Simulation summary

compound; symmetry; system; method; remark; E_vac − E_VBM [eV]; lab value
InGaAlN3; P3m1; (11-20) surface, 9.9 Å film; PBE+D3; -; 5.32; -
MoWTe4; C2/m; sheet, 4 layers; PBE0@PBE; -; 5.18; -
AlBN2; P3m1, No. 156; (11-20) slab, 4.3 Å film; vdW-DF; -; 5.04; -
orthorhombic antimony selenide; -; two-dimensional (2D) nanosheet, 2 layers; PBEsol+D3; -; 4.90; Sb2Se3 (orthorhombic, Pbnm setting, Pnma): ionisation energy 5.13 eV ((100) face, XPS valence band edge and secondary electron cut-off)
LaLuO3 (lanthanum lutetium oxide); P3m1, No. 156; (11-20) slab, 3.8 Å film; PBE+D3; -; 4.44; -
α-quartz germanium dioxide; P3_221, No. 154; (0001) slab, 5.7 Å film; WC; -; 8.11; -
sinoite (disilicon dinitride oxide); -; (010) slab, 11.1 Å film; PBEsol; -; 6.36; -
BiSbTe3; -; two-dimensional (2D) nanosheet; PBE; -; 5.20; -
GeSiO4; Pmn2_1, No. 31; (100) slab, 7.0 Å film; PBE; -; 6.73; -
CsHClF; Ima2, No. 46; (010) slab, 3.4 Å film; LDA; -; 6.51; -
CuBS2; I-42d; (110) surface, 7.1 Å film; PBE; -; 5.35; -
tetragonal strontium hafnate; -; (100) slab, 5.7 Å film; PBEsol; -; 5.36; -
BiSbSe3; Pnma, No. 62; (100) slab, 17.4 Å film; PBEsol; -; 5.25; -
ZrS2 (zirconium disulfide); P2_1/c, No. 14; (001) slab, 9.3 Å film; r2SCAN; -; 5.57; ZrS2 (P-3m1): ionisation energy 6.9 eV (single crystal, (001) face, photoemission threshold)
Ga2SeS; R3m, No. 160; two-dimensional (2D) nanosheet, 3 layers; r2SCAN+rVV10; doubtful; 5.47; -
ScAlCTe; R3m, No. 160; (11-20) slab, 3.8 Å film; PBEsol; -; 5.12; -
zinc-blende indium antimonide; F-43m, No. 216; (110) slab, 9.1 Å film; LDA; -; 4.74; ionisation energy 4.77 eV (single crystal, (110) face, 300 K, p-type, 5e14 cm-3, photoelectric emission)
GeCr2SiTe6; R3, No. 146; two-dimensional (2D) nanosheet, 2 layers; r2SCAN; -; 5.15; -
HgSbS3; P-1, No. 2; two-dimensional (2D) nanosheet, 1 layer; LDA; -; 6.07; -
Al2GaAs3; P3m1, No. 156; (11-20) slab, 4.0 Å film; PBE0@PBE; -; 6.25; -
α-germanium; -; (311) slab, 5.2 Å film, hydrogen-capped; PBE; -; 5.18; -
In2AlAs3; Imm2, No. 44; (010) slab, 18.9 Å film; PBEsol; -; 4.97; -
Zn2SSe; R3m, No. 160; (11-20) slab, 7.8 Å film; HSE06@PBE; -; 6.60; -
InI (indium(I) iodide); -; (010) slab, about 12 Å thick, with Na for the outermost In; PBE; -; 4.26; -